Calculated properties

According to r²SCAN, Zn₂Mg₂SSe₃ (space group P3m1) (+2% uniaxial strain along [11-20], other dimensions held) has a mean distance to the nearest neighbour of 2.469 Å, a shortest distance from S to its first shell of neighbours of 2.440 Å and a longest distance from S to its first shell of neighbours of 2.467 Å.
According to r²SCAN, hafnium niobium gallium nitride (HfNb₃Ga₂N₂) (space group P3m1) has a formation energy of -0.88 eV per atom.
Experimentally, unstrained FeSi (cubic B20, P213) has a highest zone-centre phonon of 436 cm⁻¹ (Raman scattering). According to HSE, iron silicide (FeSi) (space group Pm-3m) (+2% biaxial strain in the (111) plane) (remark: without LO-TO splitting) has a highest zone-center phonon frequency of 378 cm⁻¹.
At the GGA-PBEsol level, Ru₂LaSiAs (space group I4mm) (-1% biaxial strain in the (001) plane) (remark: without LO-TO splitting) shows a highest zone-center phonon frequency of 388 cm⁻¹.
When LiMgPtSn (F-43m) is measured, the volume is 16.36 Å³/atom (diffraction). At the HISS level, LiMgPtSn intermetallic (space group F-43m) shows a volume of 16.5 Å³ per atom.
At the PET-OMat-S (machine-learned potential) level, iron manganese palladium boride (Fe₆MnPdB₄) (space group Amm2) shows a shear modulus (Hill average) of 102.8 GPa, a Young's modulus (Hill average) of 262.4 GPa, a highest zone-centre vibration of the computed cell of 536.4 cm⁻¹, an energy of mixing from Fe3MnB2 and Fe3PdB2 in the Fmm2 structure of -5.580 meV/atom, a Poisson's ratio (Hill average) of 0.277 and a longitudinal speed of sound in a polycrystal of 6.520 km/s.
According to PBEsol+D3(BJ), Al₃Sn intermetallic (space group Pm-3m) has a calculated band gap of 0.00 eV.
In the lab, CsBr (Pm-3m) shows a highest zone-centre phonon of 76.39 cm⁻¹ (measured phonon dispersion). At the GGA-PBEsol level, CsCl-type CsBr (space group Pm-3m) (remark: without LO-TO splitting) shows a highest zone-center phonon frequency of 69 cm⁻¹.
At the HSE level, Mg3Cd3Zn4Sn2 (space group I4/mmm) shows a density of states within about 0.4 eV of the Fermi level of 0.308 states/eV per atom and a highest zone-centre vibration of the computed cell of 209.9 cm⁻¹.
At the r²SCAN level, Au₂BaSiS₃Se (space group P1) shows a mean electron effective mass of 0.32 electron masses.
When unstrained CoPdO2 (R-3m) is measured, the resistivity is 3.05 μΩ cm (in the basal plane, 295 K, ion-beam-patterned bars). At the r²SCAN level, delafossite CoPdO₂ (+1.5% uniaxial strain along [0001], other dimensions held) shows a resistivity at 300 K of 5.2 μΩ cm.
At the GGA-PBEsol level, MgGa2 (space group P6/mmm) (remark: without LO-TO splitting) shows a highest zone-center phonon frequency of 181 cm⁻¹.
According to PBEsol+DMFT, VIr intermetallic (space group Pm-3m) has a largest lasting moment of a d shell in the paramagnet of 0.877 μB, a largest instantaneous moment of a d shell of 2.027 μB and a mass enhancement of the quasiparticles of 1.551.
At the vdW-DF-C09 level, HfTiPd₆Zn₄ intermetallic (space group I4/mmm) shows a calculated band gap of 0.00 eV.
At the HSE level, mercury thallium tin iodide (HgTl₂SnI₄) (space group C2/m) shows a formation energy of -0.61 eV per atom.
According to MACE-MPA-0+D3(BJ) (machine-learned potential), Sn2O3 (space group C2/m) (-2% biaxial strain in the (001) plane) has a lowest optical phonon at the zone centre (negative if imaginary) of 65.39 cm⁻¹.
According to r²SCAN, CuAl5 (space group I4/mcm) has a volume of 16.1 Å³ per atom.
According to TASK, silver tantalum fluoride (AgTaF₆) (space group R-3m) (remark: doubtful) has a hole mass (harmonic mean over directions) of 5.311 m_e.
According to GGA-PBEsol, Hf₂Ru intermetallic (space group P4/mmm) has a lattice constant a of 3.210 Å, a lattice constant c of 10.52 Å, a density of 14.03 g/cm³ and a mean distance to the nearest neighbour of 2.825 Å.
At the PET-OMAD-S (machine-learned potential) level, copper cadmium aluminum sulfide (CuCdAlS₃) (space group Cm) shows a formation energy of -0.75 eV per atom.
Experimentally, MoSe2 (P63/mmc) has an electron mobility of 15 cm²/(V s) (298 K, n-type). At the PBEsol on HSE06 bands + spin-orbit coupling level, 3R-MoSe₂ (space group R3m) (-0.75% uniaxial strain along [11-20]) shows an electron mobility at 300 K (mean over directions) of 179.4 cm²/(V s), an electron mobility at 300 K (along the stress) of 164.6 cm²/(V s), an electron mobility at 300 K (across the stress, on average) of 186.9 cm²/(V s), a hole mobility at 300 K (mean over directions) of 176.4 cm²/(V s) and a hole mobility at 300 K (along the stress) of 198.0 cm²/(V s).
At the HSE level, PbThNa₂SeS₃ (space group Pm) shows a formation energy of -1.47 eV per atom.
When unstrained CaV2O6 (C2/m) is measured, the highest zone-centre phonon is 958 cm⁻¹ (powder, Raman spectroscopy). At the r²SCAN level, calcium vanadium oxide (CaV₂O₆) (space group C2/m) (-4.5% biaxial strain in the (001) plane, other dimensions held) (remark: without LO-TO splitting) shows a highest zone-center phonon frequency of 1012 cm⁻¹.
At the r²SCAN level, IrPtAl₂ intermetallic (space group Pmmm) shows a lattice constant a of 2.921 Å, a lattice constant b of 3.326 Å, a lattice constant c of 5.735 Å, a density of 13.15 g/cm³ and a mean distance to the nearest neighbour of 2.626 Å.
At the r²SCAN level, La₄PtIn₃ intermetallic (space group Pmm2) (on the lattice of La4NiIn3) shows a lowest optical phonon at the zone centre (negative if imaginary) of -25.22 cm⁻¹.
According to r²SCAN, Nb₆CN₅ (space group R32) has a formation energy of -1.18 eV per atom.
At the PET-OMat-S (machine-learned potential) level, Cd₆S₅Te (space group P3m1) shows a bulk modulus of 49 GPa.
At the HSE06+D3(BJ) level, ordered In₁.₅Al₀.₅S₃ (space group Cm) (+1.2% shear strain between [100] and [010]) (remark: doubtful: the cells may differ in a second way, such as a distortion that only some of them made, so their differences needn't come from the stated change) shows a lowest optical phonon at the zone centre (negative if imaginary) of 24.17 cm⁻¹.
Experimentally, unstrained CdS (P63mc) has a band gap of 2.4 eV (bulk). At the SCAN0 level, rock-salt CdS (space group Fm-3m) (-1% biaxial strain in the (001) plane) shows a calculated band gap of 2.05 eV.
At the r²SCAN level, Ta₃HfC₂N₂ (space group P3m1) shows a resistivity at 300 K of 59.6 μΩ cm.
According to r²SCAN, Pd₃Cu intermetallic (space group Pmmm) has a resistivity at 300 K of 15.0 μΩ cm.
At the PET-OMAD-S (machine-learned potential) level, Ta₃Mo₅ intermetallic (space group P-4m2) shows a formation energy of -0.10 eV per atom.